Computed values

a learned potential, on a structure that the potential relaxed and DFT didn't run on thallium manganese telluride (TlMn₃Te₄) [#194] finished: mean atomic volume of the structure optimised with a machine-learned potential and not with DFT = 26.66 A^3/atom, ΔEf with both energy and relaxation from an ML potential instead of DFT = -0.469 eV per atom, energy relative to competing phases from a machine-learning potential, on a geometry optimized with the potential but not with DFT = 9 meV per atom
r2SCAN+rVV10 run on potassium thallium tantalum sulfide (K₂TlTaS₄) [#121] finished: magnetization M = 0.00 μ_B/atom
DFT-r2SCAN run on NaPF6 [P21/c] finished: shear modulus G = 10 GPa, elastic modulus = 24 GPa
HSE06 with spin-orbit coupling run on BaB2O4 [R3c] finished: minimum direct gap minus fundamental gap from HSE06 with spin-orbit coupling = 0.07 eV, HSE06 band gap reduction due to spin-orbit coupling = 0.00 eV
DFT-r2SCAN run on Co-Pt-Sn compound Co₄Pt₃Sn [#115] finished: formation energy = -0.14 eV per atom
DFT-r2SCAN run on LiFe3O6 [R3] finished: calculated direct gap Eg^dir = 0.62 eV
DFT-r2SCAN run on Th-Ir-In compound Th₂Ir₂In [#127] finished: shear modulus G = 42 GPa, elastic modulus = 113 GPa
r2SCAN+rVV10 run on cesium cobalt oxide (Cs₂Co₂O₅) [#64] finished: theoretical density = 4.40 g/cm^3, E_hull (compound itself excluded from the hull) = 105 meV per atom, energy of cohesion = 4.22 eV per atom
DFT-r2SCAN run on vanadium molybdenum oxide (V₂MoO₆) [#136] finished: atomic volume = 10.3 A^3/atom
a learned potential, quasi-harmonic to first order, on a structure that the potential relaxed and DFT didn't run on zinc-blende magnesium selenide [#216] finished: αc (300 K, MLIP) = 5.4 ppm/°C
DFT-r2SCAN run on barium silver antimonide (Ba₅AgSb₃) [#193] finished: magnetization M = 0.00 μ_B/atom
DFT-r2SCAN run on lithium silver ruthenium fluoride (LiAgRuF₆) [#15] finished: atomic volume = 13.4 A^3/atom
DFT-r2SCAN run on Cs2Fe2AuO3 [P63] finished: atomic volume = 23.8 A^3/atom
r2SCAN, by a search for non-collinear orders run on copper zirconium fluoride (Cu₂ZrF₁₀) [#187] finished: total magnetization from a noncollinear calculation = 0.00 μB per formula unit
DFT-r2SCAN run on potassium arsenide (K₂As₃) [#69] finished: theoretical density = 3.15 g/cm^3, E_hull (compound itself excluded from the hull) = -29 meV per atom, energy of cohesion = 2.60 eV per atom
DFT-r2SCAN run on MnCrO₃(OH) [#6] finished: theoretical density = 4.87 g/cm^3, E_hull (compound itself excluded from the hull) = 12 meV per atom, energy of cohesion = 4.87 eV per atom
r2SCAN+rVV10 run on Li-Au-Bi compound Li₂AuBi [#63] finished: atomic volume = 20.7 A^3/atom [observed: Li2AuBi (F-43m): volume 18.38 Å³/atom (diffraction)]
DFT-r2SCAN run on ScRuGe [P-62m] finished: B0 = 160 GPa
DFT-r2SCAN run on scandium iron germanide (Sc₃Fe₄Ge₄) [#71] finished: atomic volume = 15.9 A^3/atom
DFT-r2SCAN run on AgBa2InTe4 [I-42m] finished: formation energy = -1.19 eV per atom
DFT-PBEsol run on Ti₅Sb₃Se [#193] finished: formation energy = -0.68 eV per atom
r2SCAN+rVV10 run on CaIr2As2 [P4/nmm] finished: atomic volume = 17.8 A^3/atom
the learned potential PET-MAD, at its own relaxed structure and not DFT's run on Y-In compound Y₂In₃ [#83] finished: MLIP-optimized volume = 26.02 A^3/atom, formation energy (MLIP relaxation, no DFT) = -0.593 eV per atom, energy relative to competing phases after MLIP-only relaxation = 48 meV per atom
DFT-r2SCAN run on lithium manganese oxide (Li₂MnO₂) [#137] finished: highest magnetic moment on any atom = 3.92 μ_B, saturation magnetisation μ_0M_s = 0.00 T, energy gain of the FM state over the most stable alternative spin configuration = -174.8 meV per magnetic atom
DFT-r2SCAN run on barium yttrium antimonide (BaY₄Sb₁₂) [#204] finished: formation energy = -0.51 eV per atom
DFT-PBE run on erbium iron silicide (ErFe₂Si₂) [#139] finished: formation energy = -0.68 eV per atom
DFT-r2SCAN run on K3Cu3Sb2 [R-3m] finished: theoretical density = 4.07 g/cm^3, E_hull (compound itself excluded from the hull) = 67 meV per atom, energy of cohesion = 2.71 eV per atom
DFT-r2SCAN run on scandium chromium iridium boride (ScCrIr₂B₂) [#65] finished: magnetization M = 0.00 μ_B/atom
r2SCAN+U run on copper cobalt fluoride (CuCoF₆) [#15] finished: highest magnetic moment on any atom = 3.07 μ_B, saturation magnetisation μ_0M_s = 0.26 T
DFT-HSE06 run on natrophilite (sodium manganese phosphate) finished: calculated energy gap = 4.86 eV [observed: band gap 5.18 eV (powder, UV-vis absorption)]
r2SCAN+rVV10 run on CsMn₂NS [#107] finished: magnetization M = 0.00 μ_B/atom
DFT-r2SCAN run on Np-Ga compound NpGa₂ [#141] finished: formation energy = -0.55 eV per atom